DFT results

Within DFT (PBEsol), CuPt-ordered GaInSb₂ [R3m, No. 160] (pressurized to 2 GPa) is found to have a min. optical phonon freq. at Γ (imag. as negative) of 29.77 cm^-1. Within PET-MAD-S 1.6 (machine-learned potential), PbGeC2 [P3m1] is found to have a min. optical phonon freq. at Γ (imag. as negative) of 57.01 cm^-1. In experiments on ZnKF3 (Pm-3m), the electronic permittivity is 2.17 (single crystal, infrared reflectivity at room temperature) and the refractive index is 1.53 (at 589 nm). Within r2SCAN meta-GGA, cubic perovskite ZnKF₃ is found to have a min. optical phonon freq. at Γ (imag. as negative) of 132.3 cm^-1, a relative permittivity ε_r (electronic contribution, averaged over directions) of 2.271, a static refractive index n(0) averaged over directions of 1.507 and a birefringence n_∥ − n_⊥ relative to the optic axis of 0.000. orthorhombic CrTi₂N₃ [Immm, No. 71] was studied in SevenNet-l3i5 (machine-learned potential), where its min. optical phonon freq. at Γ (imag. as negative) equals 67.25 cm^-1. Within optB88-vdW, tetragonal BiOBr [P4/nmm] (+0.75% uniaxial strain along [100]) is found to have a min. optical phonon freq. at Γ (imag. as negative) of 52.13 cm^-1. In2AlGaN3As [Cm] was studied in PET-OMat-S (machine-learned potential), where its min. optical phonon freq. at Γ (imag. as negative) equals 62.12 cm^-1. trigonal SnO₂ [P3₂21, No. 154] was studied in PET-OMat-S (machine-learned potential), where its min. optical phonon freq. at Γ (imag. as negative) equals 93.65 cm^-1. trigonal CoCl₂ [P3̄m1, No. 164] was studied in rVV10, where its min. optical phonon freq. at Γ (imag. as negative) equals 154.5 cm^-1.